At the r²SCAN+D4 level, CO2-III (biaxially strained by +2.25% in the (010) plane) shows an atomic volume of 14.4 Å^3/atom. Experiment gives unstrained CO2 (Pa-3) a volume of 14.82 Å³/atom (150 K, diffraction).
According to SevenNet-0 (machine-learned potential), Cs3NaNb4O12 [Im-3m] has an aggregate compressional wave velocity V_P of 7.268 km/s, a transverse sound velocity v_t of the polycrystalline aggregate of 4.181 km/s and a Debye temperature from elastic constants of 572.5 K.
At the HSE level, AgHfNb [I4mm] shows a calculated band gap of 0.00 eV.
According to HSE06+D3(BJ), Hf2NbS3Te3 [P3m1] (ε_biax = -3% in the (0001) plane, all other strains zero) has a calculated band gap of 0.00 eV.
At the HSE level, Ir5Al7 [P3m1] shows a calculated band gap of 0.00 eV.
According to rVV10, In3Te4 [R-3m] (ε_[0001] = +3%, uniaxial) has a density of states within about 0.2 eV of the Fermi energy of 0.244 states/eV per atom, an E(ε) − E(0) of 2.676 meV per atom and a uniaxial normal stress (compression negative) of 0.856 GPa.
At the GGA-PBEsol level, Ga4ScZr [P6/mmm] shows an atomic volume of 17.0 Å^3/atom.
At the GGA-PBEsol level, Al3Ga2In2Sb7 [R3m] shows an atomic volume of 30.6 Å^3/atom.